First-principles data

We ran r2SCAN meta-GGA on Mg2ZnSe2S (Cmc21) and found that its average volume per atom is 24 Å3/atom. We ran r2SCAN meta-GGA on Ba3ZnO4 (R-3c) and found that its average volume per atom is 19 Å3/atom. Experimentally, CaV3O7 (Pnma) has a volume of 12.97 Å³/atom (125 K, diffraction). When CaV3O7 (Pnma) is calculated with r²SCAN+U, the average volume per atom is 13 Å3/atom. In experiments on Sc6RhTe2 (P-62m), the volume is 22.00 Å³/atom (diffraction). We ran r2SCAN meta-GGA on Sc6RhTe2 (P-62m) and found that its average volume per atom is 22 Å3/atom. We ran r2SCAN meta-GGA on Nb3Mo5 (Im-3m) and found that its average volume per atom is 16 Å3/atom. We ran r²SCAN+rVV10 on Ta5Mo (P4/mmm) and found that its average volume per atom is 17 Å3/atom. We ran r²SCAN+rVV10 on Be2SnGeP4 (I-4) and found that its average volume per atom is 19 Å3/atom. We ran r²SCAN+rVV10 on In2SnBi (P4mm) and found that its average volume per atom is 28 Å3/atom.